DFT results

We ran PET-OMat-S (machine-learned potential) on V3Co2 in P4/mmm and found that its formation energy is -0.09 eV/atom. We ran MACE-MPA-0 (machine-learned potential) on SSe3SnTi in Pm, No. 6 (remark: doubtful: it includes the strain energy of another functional's geometry) and found that its formation energy is -0.72 eV/atom. We ran PBEsol on AgCuHgSnSe4 in Aem2 and found that its formation energy is -0.18 eV/atom. We ran r²SCAN on Mg8RhU2 in P4/mmm, No. 123 (remark: doubtful: it includes the strain energy of another functional's geometry) and found that its formation energy is 0.17 eV/atom. We ran RPA@r2SCAN on HInS in P-6m2, No. 187 (remark: doubtful: it includes the strain energy of another functional's geometry) and found that its formation energy is 0.06 eV/atom. We ran PBEsol on AlC2Nb in P4/mmm, No. 123 and found that its formation energy is -0.08 eV/atom. When AsBiPbS5 in P-1, No. 2 is calculated with PBEsol, the formation energy is -0.26 eV/atom. We ran RPA@r2SCAN on MgO6Sc2Si in P-6m2, No. 187 and found that its formation energy is -3.22 eV/atom. When RbLiAg2Se2 in C2/m is calculated with PBEsol, the formation energy is -0.57 eV/atom. When O8Sb2SnSr in C2/m, No. 12 is calculated with HSE06, the formation energy is -1.64 eV/atom. We ran PET-OMat-S (machine-learned potential) on Al4B3Sb7 in Imm2, No. 44 and found that its formation energy is 0.20 eV/atom. We ran PET-OMat-S (machine-learned potential) on Cd2MgSSe2 in P3m1, No. 156 and found that its formation energy is -0.74 eV/atom. When Pb2FeMoO6 in Fm-3m is calculated with PBEsol, the formation energy is -1.48 eV/atom. When AgBiNa2S4 in P-42c, No. 112 (P-4 chemical order, 67% hetero-pairs) is calculated with AM05 (remark: doubtful: it includes the strain energy of another functional's geometry), the formation energy is -0.36 eV/atom. When CdCoOS in P4/nmm, No. 129 is calculated with BLYP, the formation energy is -0.54 eV/atom. When Cu2O4Sc2Te2Y in I4/mmm, No. 139 is calculated with rev-vdW-DF2, the formation energy is -2.31 eV/atom. When Ag2CuInS4 in I-42m, No. 121 is calculated with r2SCAN-L (remark: doubtful: it includes the strain energy of another functional's geometry), the formation energy is -0.31 eV/atom. We ran optPBE-vdW on EuGa6Ni in P4/mmm, No. 123 and found that its formation energy is -0.40 eV/atom. When LiTaOsSn in F-43m is calculated with HSE06, the formation energy is -0.43 eV/atom. We ran SevenNet-l3i5 (machine-learned potential) on Pt5Cu in Cmmm and found that its formation energy is -0.06 eV/atom. We ran PET-MAD-S 1.6 (machine-learned potential) on potassium hexafluoroplatinate(IV) in P-3m1, No. 164 and found that its formation energy is -2.41 eV/atom. As measured, it has a formation enthalpy of -2055 kJ/mol, or -2.367 eV per atom (at 298 K, by solution calorimetry). We ran optB86b-vdW on CdAt2 in I-42d (remark: doubtful: it includes the strain energy of another functional's geometry) and found that its formation energy is -0.57 eV/atom. When KLaHf2O6 in Amm2 (started as Amm2) is calculated with PBEsol, the formation energy is -3.40 eV/atom. When Ag3CuSe2 in R32, No. 155 is calculated with vdW-DF3-opt1 (remark: doubtful: it includes the strain energy of another functional's geometry), the formation energy is 0.00 eV/atom. We ran r²SCAN on F4HLi5 in C2/m, No. 12 and found that its formation energy is -2.67 eV/atom. When tin tetrahydride in I-43m, No. 217 is calculated with LDA (remark: doubtful: it includes the strain energy of another functional's geometry), the formation energy is 0.19 eV/atom. When sodium zinc arsenate in I-4, No. 82 is calculated with RPA@r2SCAN (remark: doubtful: it includes the strain energy of another functional's geometry), the formation energy is -1.77 eV/atom. We ran SCAN on Cu6Ge in R-3m, No. 166 (remark: doubtful: it includes the strain energy of another functional's geometry) and found that its formation energy is 0.00 eV/atom. When Pt5SiZn in P4/mmm, No. 123 is calculated with SG4, the formation energy is -0.48 eV/atom. We ran PBEsol on ordered Mg0.5Zn0.5Se in P-6m2, No. 187 and found that its formation energy is -0.81 eV/atom. We ran PBEsol on Ta4Nb5 in P-3m1 and found that its formation energy is 0.00 eV/atom. When Al3Ir7 in C2/m, No. 12 is calculated with PBEsol, the formation energy is -0.42 eV/atom.